Simulation summary

Zn4Si3GeN8 (space group P1); DFT (r2SCAN); volume: 11.1 Å³ per atom
In2NP (space group R3m); DFT (PBEsol); volume: 20.2 Å³ per atom
SnSiGe2 (space group P-4m2); PW91; volume: 26.2 Å³ per atom
Na2ZrMoO6 (space group #146); DFT (PBE); volume: 12.5 Å³ per atom
Pd2Ni3 (space group #12); EAM (force field); volume: 12.7 Å³ per atom
ScInO3 (space group R3c); DFT (r2SCAN); volume: 12.2 Å³ per atom
marcasite-type FeSe2 (space group #58); DFT (LDA); volume: 15.6 Å³ per atom; vs experimental value: volume = 16.61 Å³/atom (diffraction)
ordered Sn0.5Si0.5O2 (space group #47); SevenNet-0 (machine-learned potential); volume: 10.4 Å³ per atom
tetragonal InTe (space group I4/mcm); SevenNet-l3i5 (machine-learned potential); volume: 33.9 Å³ per atom; vs experimental value: InTe (Fm-3m): volume = 29.22 Å³/atom (diffraction)
ordered InAs0.25Sb0.5P0.25 (space group #6); DFT (LDA); volume: 29.5 Å³ per atom
Al4N2SbP (space group Pm); DFT (PBE); volume: 16.5 Å³ per atom
TaNbN (space group #156); DFT (PBEsol); volume: 13.3 Å³ per atom
RbK5F6 (space group #12); DFT (r2SCAN); volume: 19.4 Å³ per atom
Cu3Au-type MnNi3; DFT (PBEsol); volume: 10.8 Å³ per atom; vs experimental value: volume = 11.60 Å³/atom (diffraction)
ordered CrMo0.5W0.5N2 (space group #10); DFT (r2SCAN); volume: 9.1 Å³ per atom
KSbO3 (space group #148); MACE-MPA-0 (machine-learned potential); volume: 16.0 Å³ per atom; vs experimental value: volume = 15.11 Å³/atom (diffraction)